Simulation summary

| Compound | Symmetry | Case | measured | Functional | Remark | Result |
|---|---|---|---|---|---|---|
| ordered VCl1.5Br1.5 | - | isolated sheet | - | SCAN | - | maximum local spin moment 1.975 μ_B |
| AlGa5P4As2 | P3m1 | neutral antisite As on the Ga sublattice (site 1 of 5), 36-atom cell | - | PW91 | - | maximum local spin moment 0.000 μ_B |
| MnZnOS | P3m1 | - | - | LDA+U | - | maximum local spin moment 4.582 μ_B |
| rutile VO2 | P42/mnm | - | - | HSE06 | - | maximum local spin moment 0.838 μ_B |
| SnMnCl6 | R3 | isolated sheet, 1 layer | - | PBE | - | maximum local spin moment 4.355 μ_B |
| tolbachite (copper(II) chloride) | - | isolated sheet, 1 layer | - | PBE+D3(BJ) | - | maximum local spin moment 0.518 μ_B |
| NiNa5SO2 | P4/mmm | - | - | r²SCAN+rVV10 | - | maximum local spin moment 0.808 μ_B |
| chalcopyrite copper indium diselenide | - | neutral antisite Cu on the Se sublattice, 32-atom cell | - | r2SCAN | - | maximum local spin moment 0.088 μ_B |
| beta-manganese pyrovanadate | C2/m | - | Mn2V2O7 (alpha, triclinic, P-1): ordered moment 5.19 μB (single crystal, for Mn, 4 K, single-crystal neutron diffraction refinement) | r²SCAN+rVV10 | - | maximum local spin moment 3.972 μ_B |
| FeAl3La4O12 | Im-3m | - | - | PBE | - | maximum local spin moment 0.891 μ_B; ΔH_mix relative to LaAlO3 (Pm-3m) and LaFeO3 (Pm-3m) 29.56 meV per atom |
| manganese phosphorus trisulfide | C2/m | - | ordered moment 4.43 μB (for Mn, by neutron diffraction) | LDA | - | maximum local spin moment 4.521 μ_B |
| delafossite AgCrO2 | R-3m | - | - | PBEsol | not the ground state | maximum local spin moment 2.415 μ_B |